Calculated properties

DFT (r2SCAN) predicts that double perovskite Ba₂MoNiO₆ [Fm3̄m, #225] (remark: not the ground state) has a K0 of 145 GPa.

r2SCAN-L gives TaMoRuNi₅ [Pmm2, #25] a calculated electronic band gap of 0.0 eV.

MACE-MPA-0 (machine-learned potential) gives BaScAl₂O₆ [R3̄, #148] a c44 of 12.95 GPa, a Poisson's ratio (Hill) of 0.346, a longitudinal sound velocity vl (polycrystalline) of 5.940 km/s, a transverse acoustic velocity vT in polycrystalline form of 2.885 km/s and a Debye temperature from elastic wave velocities of 391.1 K.

DFT (r2SCAN) gives CaTaNO₂ [P4/mmm, #123] a hole eff. mass (directional harmonic avg.) of 0.308 m_0, a Voigt–Reuss–Hill shear modulus of 128.2 GPa, a modulus of elasticity (Hill average) of 321.6 GPa, a c11 of 459.0 GPa and a c12 of 89.12 GPa.

DFT (r2SCAN) predicts that ordered In₀.₆Al₀.₂Ga₀.₂P₀.₂As₀.₈ [C2, #5] (-1.5% isotropic strain within the (100) plane) has a strain-induced change in total energy of 3.693 meV atom⁻¹ and an average in-plane stress (tensile positive) of -1.535 GPa.

WC gives Lu₄AsTe₃ [Cmmm, #65] a density of states within about 0.2 eV of the Fermi energy of 0.403 states/eV per atom.

In the lab, CaSiO3 (P-1) shows a volume of 13.23 Å³/atom (diffraction). CHGNet 0.3.0+D3(BJ) (machine-learned potential) predicts that davemaoite (monocalcium silicate) [Pm3̄m, #221] has a V/N of 9 Å^3/atom.

DFT (r2SCAN) gives NaLaNiCuAs₂ [P6̄m2, #187] a V/N of 20 Å^3/atom.

DFT (LDA) predicts that V3PtB4 [Pmmm] has a calculated electronic band gap of 0.0 eV.

DFT (r2SCAN) predicts that Sc₄Sb₃Se [Pmm2, #25] has a V/N of 25 Å^3/atom.

AM05 gives Pd₅Cu₄ [I4/mmm, #139] (remark: doubtful: it includes the strain energy of another functional's geometry) an E_f of -0.1 eV per atom.

rev-vdW-DF2 predicts that GeSb₆S₁₀ [R3̄m, #166] (-1.5% isotropic strain within the (0001) plane) has a V/N of 23 Å^3/atom.

r2SCAN+rVV10 gives HfSnPt₃Se₁₀ [P3m1, #156] an E_f of -0.7 eV per atom.

hybrid DFT (HSE06) gives tetragonal scheelite bismuth vanadium tetraoxide (-1% strain applied along the [001] axis) a mean ε_trans of 0.300 %.

r2SCAN+D3(BJ) gives SOCl2 [P21/m] a mean distance between the Cl site and its first-shell neighbors of 2.100 Å.

DFT-PBEsol predicts that RbAgC₂ [P4₂/mmc, #131] has a c33 of 12.56 GPa, a c44 of 2.16 GPa and a Poisson's ratio (Hill) of 0.298.

GW (G0W0 from HSE06) gives ordered In₀.₂₅Al₀.₇₅Sb₀.₂₅As₀.₇₅ [Pmm2, #25] a calculated minimum direct energy gap of 1.789 eV.

As measured, unstrained NbIr (P4/mmm) has a volume of 15.67 Å³/atom (diffraction). DFT-PBEsol gives L10 NbIr (-1.6% isotropic strain within the (100) plane) a V/N of 15 Å^3/atom.

MACE-MPA-0 (machine-learned potential) predicts that Ti₇Ni [I4/mmm, #139] has a V/N of 16 Å^3/atom.

MACE-MPA-0 (machine-learned potential) gives NpCuNO [P4/nmm, #129] an E_f of -1.2 eV per atom.

hybrid DFT (HSE06) predicts that vanadium(II) selenide [P6₃/mmc, #194] (+2% isotropic strain within the (0001) plane) (remark: not the ground state; doubtful) has a calculated electronic band gap of 1.2 eV.

r2SCAN+rVV10 gives KNi₂S₂ [I4/mmm, #139] an E_f of -0.8 eV per atom.

DFT-PBEsol predicts that Sc₄AsS₄ [C2/m, #12] (remark: without LO-TO splitting) has a maximum zone-center phonon frequency (no LO-TO splitting) of 338 cm⁻¹.

DFT-PBEsol gives trilead tetraoxide [Pbam, #55] (at a pressure of 3 GPa) an electron effective mass m* of 0.56 m_0.